Simulation summary

1. IrAsSe (space group #31): r2SCAN+rVV10 bulk elastic modulus 165 GPa
2. MgSe (space group P63/mmc): r²SCAN average volume per atom 24.6 A^3/atom
3. Nb2B3 (space group Cmcm), (151) surface: r²SCAN electron work function 3.93 eV
4. Co5AlTe2 (space group I4/mmm): r²SCAN formation energy from the elements -0.05 eV/atom
5. Pd33Se4 (space group #38): r2SCAN+rVV10 density ρ 10.64 g/cm^3, ΔE vs. competing phases 40 meV/atom, cohesion energy 4.31 eV/atom
6. AlTaO4 (aluminium tantalate) (space group #60): HSE06 formation energy from the elements -3.04 eV/atom
7. ZnGeP2 (ZGP) (space group #115): r2SCAN+rVV10 average volume per atom 19.7 A^3/atom [measured: ZnGeP2 (I-42d): volume = 20.05 Å³/atom (diffraction)]
8. HgIn2S4 (space group R3m): r2SCAN+rVV10 magnetic moment per atom 0.00 Bohr magnetons per atom
9. In2S3 (space group Pbcn): a learned potential, on slabs that it relaxed and DFT didn't Wulff-averaged surface energy from slabs optimized by a machine learning interatomic potential without DFT relaxation 0.60 J/m^2, area fraction of the dominant facet family in the Wulff shape (MLIP-relaxed slabs, no DFT relaxation) 47 %, flatness of the Wulff polyhedron based on surface slabs relaxed only with a machine-learned force field 1.14, elongation of the equilibrium crystal shape from slabs relaxed with a machine-learned potential rather than DFT 1.04, sphericity Ψ of the Wulff construction from slabs optimized with a machine-learned interatomic potential and not with DFT 0.95
10. Cs3Y2I9 (space group C2/c): an estimate of Ce³⁺'s light (r2SCAN+U ΔSCF and a learned potential's force constants) estimated Stokes shift of the Ce³⁺ emission 0.37 eV, estimated FWHM of each of the two Ce³⁺ emission bands at room temperature 231 meV
11. In2Pd9Ta (space group #123), (111) facet: r²SCAN electron work function 4.38 eV
12. Al3GaSb2As2 (space group #5): r2SCAN+rVV10 bulk elastic modulus 66 GPa